Simulation summary

NiY (I4₁/amd) by r²SCAN => magnetic moment 0.00 μB per atom
CuKSe (Pnma) by GGA-PBE => formation energy per atom -0.70 eV/atom
TaVO₄H (P2₁) by r2SCAN+rVV10 => volume 9.9 Å³ per atom
AuAgCl₂ (C2/m) by HSE => calculated min. direct gap 3.69 eV
InCu₂Pd₂Ho (Imm2), no spin by r²SCAN => volume 16.5 Å³ per atom
TiSrO₃ (R3m) by r²SCAN => bulk modulus B 157 GPa; vs measured: TiSrO3 (cubic perovskite, Pm-3m): bulk modulus = 177 GPa (resonant ultrasound spectroscopy)
Ba2Mg10Ge7 (I4/mmm) by r²SCAN => volumetric mass density 3.88 g/cm³, decomposition energy ΔE_d (compound minus competing phases) 2 meV per atom, E_coh 3.01 eV/atom, total DOS at the Fermi energy 0.07 per eV per atom
YAsS (P4/nmm) by GGA-PBE => magnetic moment 0.00 μB per atom
Al₂Pt₃ (C2/m) by GGA-PBE => volume 14.8 Å³ per atom
Co3PdN (Pm-3m) by GGA-PBE => volume 11.0 Å³ per atom
Ta₂GdB₆ (P6₃/mmc) by r²SCAN => shear modulus 223 GPa, Young's modulus (Y) 509 GPa
Gd₂NaF₇ (P2₁) by GGA-PBE => magnetic moment 0.00 μB per atom
BiYTe₃ (P3m1), gap: HSE06, wavelength: 589, thickness: 500 by r2SCAN with independent particles and HSE06's gap, where absorption reaches 1 per μm => optical absorption edge taken at α = 1 μm⁻¹ 1.42 eV
CsMgFeS3 (Cmcm) by r2SCAN+rVV10 => max. atomic moment 3.46 μB, μ_0M 0.00 T, lowest energy among non-FM spin configurations, referenced to FM -222 meV per magnetic atom
ordered Cs₀.₅Na₀.₅GaTe₂ (I422) by HSEsol => volume 32.6 Å³ per atom
PbPd₂La₂ (P4/mbm) by r²SCAN => formation energy per atom -0.91 eV/atom
LaScB₂O₆ (R3̄c) by r²SCAN => optical dielectric constant 3.47, min. optical phonon freq. (Γ point) 60 cm^-1, highest zone-centre phonon wavenumber with the longitudinal-optical (LO) correction 1374 cm^-1
ordered LaPtGe₀.₅Si₂.₅ (P4mm) by r²SCAN => volumetric mass density 7.81 g/cm³, decomposition energy ΔE_d (compound minus competing phases) 23 meV per atom, E_coh 5.51 eV/atom, total DOS at the Fermi energy 0.24 per eV per atom
Be₃EuO₄ (P6̄2c) by GGA-PBE => formation energy per atom -2.72 eV/atom
CdClF (Imma) by HSE => calculated electronic band gap 4.29 eV
Zn₂Au₄Ca (I4/mmm) by r²SCAN => bulk modulus B 107 GPa
MgO2 (P6/mmm) by GGA-PBE => volume 10.0 Å³ per atom
SnLi₄O₄ (C2/m) by r²SCAN => volumetric mass density 3.74 g/cm³, decomposition energy ΔE_d (compound minus competing phases) 33 meV per atom, E_coh 4.34 eV/atom
NiAg₂O₂ (C2/m) by r²SCAN (remark: the magnetic order is undecided) => magnetic moment 0.00 μB per atom
Li5Cu9S9 (P3m1) by r²SCAN => volumetric mass density 4.20 g/cm³, decomposition energy ΔE_d (compound minus competing phases) 26 meV per atom, E_coh 3.67 eV/atom, total DOS at the Fermi energy 0.49 per eV per atom
GaFeNb (Cmcm) by r²SCAN (remark: the magnetic order is undecided) => magnetic moment 0.00 μB per atom
Mg2TiO4 (Imma) by DD-r2SCANH => calculated electronic band gap 6.43 eV
GaCuI₂Br₂ (P4̄) by r2SCAN+rVV10 => formation energy per atom -0.60 eV/atom
YTiCl7 (R3) by r2SCAN+D4 => formation energy per atom -2.15 eV/atom
CoRbCl₃ (P4/mmm), transition: Néel by PBE+U linear response, Monte Carlo => Néel point calculated by the linear-response method 217 K; vs measured: CoRbCl3 (P63/mmc): Néel temperature = 28 K (by Mössbauer spectroscopy)
Co₂AgSeCl₃ (P222₁) by r²SCAN => volume 25.7 Å³ per atom
NiCo₂Ti (P4/mmm), double counting: fixed, kelvin: 600 by PBEsol+DMFT at 600 K with a fixed double counting, paramagnetic => gap in the paramagnetic DMFT spectral function 0.0 eV, DMFT mass enhancement 1/Z 1.7, γ per formula unit (DMFT) 25.7 mJ/(mol K²), largest PM-state long-lived site magnetic moment along one axis calculated with DMFT 0.5 μB, maximum root-mean-square z component of the instantaneous local moment in DMFT 1.61 μB